When unstrained InP (zincblende, F-43m) is measured, the highest zone-centre phonon is 308.2 cm⁻¹ (4.2 K, quoted from earlier work). At the LDA+SOC level, InP ((110)-plane biaxial strain: -2%) (remark: without LO-TO splitting) shows a highest optical phonon frequency at Γ of 316 cm-1. According to DFT-PBEsol, ordered GaAs$_{0.4}$Sb$_{0.6}$ [#44] (using the Al$_5$As$_2$Sb$_3$ cell parameters) (remark: without LO-TO splitting) has a highest optical phonon frequency at Γ of 246 cm-1. At the PET-OMat-S+D3(BJ) (machine-learned potential) level, stannite-type Cu$_2$ZnSiTe$_4$ ((100)-plane biaxial strain: -1.2%) (remark: without LO-TO splitting) shows a highest optical phonon frequency at Γ of 359 cm-1. Experiment gives Ag3Al (P4332) a resistivity of 36.4 μΩ cm (298 K). At the DFT-PBEsol level, Ag$_3$Al [#221] shows an electrical resistivity at 300 K of 6 micro-ohm cm. Experimentally, MgTiO3 (R-3) has a band gap of 3.7 eV (geikielite). At the PBEsol+DMFT level, ilmenite-type MgTiO$_3$ shows a calculated bandgap of 4.8 eV. According to hybrid DFT (HSE06), CdSnS2 [C2/m] (+2.4% biaxial strain in the (001) plane, other dimensions held) has a calculated bandgap of 0.4 eV. According to PET-OMAD-S+D3(BJ) (machine-learned potential), ordered SrTa$_{0.5}$Nb$_{0.5}$F$_7$ [#6] ((001)-plane biaxial strain: -1.5%) has a volume per atom of 13 Å3/atom. At the r2SCAN+D3(BJ)-ATM level, HfZr$_2$S$_6$ [#12] (remark: doubtful: it includes the strain energy of another functional's geometry) shows a mixing energy relative to ZrS$_2$ and HfS$_2$ in the C2/m structure of -0.209 meV per atom.